crystal, symmetry, case, experiment, functional, remark, computed electronic band gap [eV]
hexagonal WNi3, "P6_3/mmc, #194", under biaxial strain of +3.6% in the (11-20) plane, -, r2SCAN, -, 0.00
rhombohedral KNdO2, "R-3m, #166", -, -, HSE06, -, 0.00
orthorhombic ordered CdS0.25Se0.25Te0.5, "Amm2, #38", -, -, HSE06@PBE, -, 1.21
C10H3Br2Cl2IN2, P1, -, -, rVV10, -, 2.92
C14H14N4O4, P-1, +1.5% biaxial strain in the (100) plane, -, GAM, -, 1.64
trigonal NbMoInC, "P-3m1, #164", -, -, HSE06, -, 0.00
RuNiPtIn, F-43m, -, -, r2SCAN, -, 0.00
monoclinic ordered Cd0.8Zn0.2S0.2Te0.8, "Cm, #8", -, -, HSE06, -, 1.49
NaLiZnS2, P3m1, -, "NaLiZnS2 (alloy, P-3m1): band gap = 3.41 eV (UV-Vis transmission)", HSE06, -, 3.04
tetragonal IrAlO4, "P-42_1m, #113", -, -, AM05, -, 0.00
orthorhombic C6H3I3, "P2_12_12_1, #19", at a pressure of 4.5 GPa, -, DSH, -, 4.15
hexagonal K4Na2PBi, "P-6m2, #187", cell parameters taken from K4Na2AsBi, -, WC, doubtful: so small a gap may close between the k-points, 0.04
cubic MgV2O4, "Fd-3m, #227", cell parameters taken from MgCo2O4, -, PBEsol+DMFT, -, 0.00
monoclinic ordered AlGeTe0.5Se0.5, "P2/m, #10", -, -, r2SCAN0, -, 2.32
Hf2Zr2S7Se, P3m1, -1% uniaxial strain along [0001], -, r2SCAN+D3(BJ), -, 0.78
InCuS, Pnma, -, -, HSE06, -, 0.48